Co<sub>2</sub>Si<sub>2</sub>TaTi (space group Pmn2<sub>1</sub>), +1% [001] uniaxial strain by MACE-MPA-0 (machine-learned potential) => volume 13.3 Å³ per atom
S<sub>3</sub>SeTeZn<sub>5</sub> (space group Imm2) by rSCAN => volume 21.8 Å³ per atom
SiO2 (space group Imma), +1.6% biaxial strain in the (100) plane by CHGNet 0.3.0 (machine-learned potential) => volume 19.4 Å³ per atom [measured: unstrained SiO2 (P3221): volume 12.55 Å³/atom (diffraction)]
BCo (space group Cmcm), -1.2% [100] uniaxial strain by PET-OMat-S (machine-learned potential) => volume 7.8 Å³ per atom [measured: unstrained BCo (Pnma): volume 7.86 Å³/atom (diffraction)]
Be<sub>5</sub>Hg<sub>2</sub>S<sub>6</sub>Te (space group R3m) by PET-OMat-S (machine-learned potential) => volume 18.8 Å³ per atom
FeO<sub>6</sub>VZr (space group C2/m) by PBE+U => volume 15.6 Å³ per atom
Mg2AgZn (space group Fm-3m), at 8 GPa by LDA => volume 15.2 Å³ per atom
PbZn5S3Se3 (space group Cm) by PET-MAD-S 1.6+D3(BJ) (machine-learned potential) => volume 22.9 Å³ per atom
Zn2Sn2C3 (space group R3m) by optB88-vdW => volume 15.2 Å³ per atom
CoRuSi<sub>6</sub>V (space group I4mm) by MACE-MPA-0 (machine-learned potential) => volume 14.2 Å³ per atom
C<sub>2</sub>Ge<sub>2</sub>Si<sub>3</sub>Sn (space group Pmm2), +1.5% [010] uniaxial strain by PBEsol => volume 16.4 Å³ per atom
Rb2Co3S4 (space group Fmmm) by SevenNet-0 (machine-learned potential) => volume 21.2 Å³ per atom
Ca<sub>2</sub>CrO<sub>4</sub> (space group I4/mmm) by MACE-MPA-0 (machine-learned potential) => volume 12.2 Å³ per atom
AuPd (space group R-3m), +0.5% biaxial strain parallel to (0001) by PBEsol => volume 15.8 Å³ per atom
S<sub>5</sub>TaV (space group I4mm) by PBE => volume 31.8 Å³ per atom
GaIn<sub>2</sub>Sb<sub>3</sub> (space group Cmcm) by PET-MAD-S 1.6 (machine-learned potential) (remark: doubtful: it relaxed to a cell whose proportions differ from the given one's by over 8%) => volume 31.7 Å³ per atom
GaLiMo<sub>2</sub>O<sub>8</sub> (space group P-1) by PBEsol => volume 12.9 Å³ per atom [measured: volume 12.93 Å³/atom (293 K, diffraction)]
CuMnO<sub>2</sub> (space group P-1), under an applied pressure of 4.5 GPa by PBE => volume 11.3 Å³ per atom [measured: CuMnO2 (C2/m) at ambient pressure: volume 11.38 Å³/atom (diffraction)]
half-Heusler AuMgSn, under an applied pressure of 6 GPa by PBEsol => volume 20.6 Å³ per atom [measured: AuMgSn (F-43m) at ambient pressure: volume 21.95 Å³/atom (diffraction)]
gray tin (Sn) by LAK => volume 38.1 Å³ per atom [measured: volume 34.19 Å³/atom (diffraction)]
La4Y2O9 (space group C2/m), -1.5% biaxial strain in the (001) plane by r2SCAN => volume 15.1 Å³ per atom
GaInSe<sub>2</sub> (space group P-6m2) by optB88-vdW => volume 28.0 Å³ per atom
Ag<sub>3</sub>InO<sub>2</sub> (space group Cmme) by MACE-MPA-0 (machine-learned potential) => volume 19.4 Å³ per atom
ordered In0.5Ga0.25Al0.25Sb (space group Pmm2, No. 25), +3% uniaxial strain along [010] by r2SCAN => volume 32.5 Å³ per atom
cubic CdF<sub>3</sub>K (space group Pm-3m), under an applied pressure of 6 GPa by LDA => volume 14.9 Å³ per atom [measured: CdF3K (Pnma) at ambient pressure: volume 16.13 Å³/atom (diffraction)]
Al<sub>2</sub>NiRu (space group Fm-3m) by PBE => volume 12.8 Å³ per atom
Br<sub>2</sub>CdHgI<sub>2</sub> (space group P-4m2) by PBE+D3(BJ) => volume 36.6 Å³ per atom
Co<sub>2</sub>Ni<sub>3</sub>Pd (space group P3m1), -3% biaxial strain parallel to (0001) by PBEsol => volume 10.8 Å³ per atom
Sc2GaAl (space group Cmmm), +1.6% biaxial strain in the (100) plane by PBE => volume 19.5 Å³ per atom
AsNbO<sub>4</sub> (space group Pmn2<sub>1</sub>) by PBE+D3(BJ) => volume 14.8 Å³ per atom
BaSrTi2O6 (space group Amm2), at 2 GPa by rigid-ion Morse (force field) (remark: doubtful) => volume 12.3 Å³ per atom
AuIn<sub>2</sub>Sb<sub>3</sub> (space group P-3m1) by r2SCAN+SOC => volume 26.7 Å³ per atom